Computed values

r2SCAN meta-GGA predicts that SrNd4Si3O13 (space group P63) has a shear modulus of 63 GPa and a Young's modulus of 163 GPa.
r2SCAN meta-GGA gives Pt2Th (space group I4/mmm, #139) a formation energy of -1.3 eV per atom.
r2SCAN meta-GGA predicts that N2Nd3 (space group P-3m1, #164) has a volume of 22 Å³ per atom.
r2SCAN meta-GGA gives the (11-22) surface of PrHfSbO6 (space group P312) a surface energy of 1.2 J/m².
r2SCAN meta-GGA gives AuHf3Re2 (space group P4/mmm, #123) a volume of 18 Å³ per atom.
r2SCAN meta-GGA predicts that the (103) surface of Sc3AgS (space group Pnma) has a work function of 3.5 eV.
r2SCAN+rVV10 predicts that BeLaO5Sr2 (space group Pnma, #62) (remark: the magnetic order is undecided) has a magnetic moment of 0.1 μB per atom.
DFT (PBEsol) predicts that Fe3Sn4 (space group C2/m) has a largest spin polarisation along any direction of a current that phonons alone scatter of 0.00 %, a size of the mean spin polarisation of a current that phonons alone scatter of 0.00 % and a phonon-limited resistivity at 300 K along the best direction of 34.78 μΩ cm.
r2SCAN+rVV10 gives CoSc4Te (space group Pnma, #62) (remark: the magnetic order is undecided) a largest atomic moment of 0.33 μB, a magnetisation of 0.00 T, a size of the spin polarisation at Fermi level of 0.00 % and a lead of parallel spins over the best other order of -1 meV per magnetic atom.
r2SCAN's bands fitted to HSE06's (with spin-orbit coupling) predicts that zinc blende AlSb has a band gap of the bands used, in HSE06 with spin-orbit coupling of 1.54 eV.
Ziman's formula (on r2SCAN's electron-phonon coupling, with PBEsol's spin-orbit correction) predicts that CuSbTe (space group Pmn21, #31) has a rise of the phonon-limited resistivity with temperature at 300 K in r2SCAN, with any correction for spin-orbit coupling of 0.344 % per K.
r2SCAN meta-GGA predicts that an Au3Ga4Sr(113) slab (space group P4/mmm, #123) has a surface energy of 0.8 J/m².
HSE06 hybrid DFT predicts that WO3 (space group Pbcm) has a density of 6.94 g/cm³. In experiments on WO3 (P21/c), the density is 7.16 g/cm³.
DFT-LDA gives As3La4S (space group Cmmm, #65) a magnetic moment of 0.0 μB per atom.
r2SCAN meta-GGA gives the (10-10) surface of Zr5Si3N (space group P63/mcm) a surface energy of 2.0 J/m².
r2SCAN's bands fitted to HSE06's (with spin-orbit coupling) gives B2O4Sr (space group Pbcn, #60) a band gap of the bands used, in HSE06 with spin-orbit coupling of 6.83 eV.
r2SCAN meta-GGA predicts that GeN2Ti4 (space group Cmcm, #63) has a magnetic moment of 0.0 μB per atom.
r2SCAN0 gives monoclinic ScOF (space group P21/c) a volume of 11 Å³ per atom. Experimentally, ScOF (P21/c) has a volume of 11.46 Å³/atom (diffraction).
strained cells' stresses (r2SCAN) gives CaCd2O3 (space group Cmcm) a longitudinal modulus, as AMSET was given it of 146 GPa.
r2SCAN+U, with HSE06's ε∞ predicts that FeMg3O4 (space group Pm-3m, #221) has a static dielectric constant of 11.
r2SCAN+rVV10 gives AsIn3S6 (space group P-1, #2) a shear modulus of 19 GPa and a Young's modulus of 49 GPa.
MPB, on r2SCAN with the gap of HSE06 predicts that ordered Ge0.5Si0.5O2 (space group P3121, #152) has a shortest wavelength at which a waveguide's dispersion is anomalous of 654 nm.
DFT (PBEsol) predicts that GeScTb (space group I4/mmm, #139) has a bulk modulus of 76 GPa.
r2SCAN+rVV10 predicts that the (31-1) surface of Ba2Cu2ThTe5 (space group C2/m) has a surface energy of 0.5 J/m².
r2SCAN with independent particles and HSE06's gap predicts that CuGdS2 (space group P21/c, #14) has a spread of the onset of absorption between polarisations of 0.38 eV, an electronic permittivity by independent particles of 7.96, a limiting solar efficiency of a film 30 nm thick of 6.8 % and an absorption coefficient at 589 nm of 0.00 per μm.
perturbation theory (r2SCAN) predicts that chalcopyrite As2CdSi has an electronic permittivity, as AMSET was given it of 11.3.
r2SCAN meta-GGA predicts that CoGa8Sc2 (space group P4/mmm, #123) has a shear modulus of 56 GPa and a Young's modulus of 140 GPa.
HSE06 hybrid DFT predicts that AgGdTe2 (space group P-421m, #113) (temperature: 300) has a share of the heat-carrying phonons' scattering that is by four-phonon collisions at 300 K by the Boltzmann equation in HSE06 of 11.1 % and a free path beyond which half of the heat is carried at 300 K by the Boltzmann equation in HSE06 of 19.3 nm.
HSE06 hybrid DFT gives Ag2HgSiTe4 (space group I-4, #82) a calculated least direct gap of 1.16 eV.
r2SCAN+rVV10 gives Cl4LiV (space group C2/m, #12) a formation energy of -1.8 eV per atom.
r2SCAN meta-GGA predicts that ordered Mg0.75Cd0.25S (space group Pmn21, #31) has a density of 2.80 g/cm³, an energy above competing phases of 15 meV/atom and a cohesive energy of 3.69 eV/atom.
r2SCAN meta-GGA predicts that Gd2O6W (space group P212121, #19) has a bulk modulus of 142 GPa.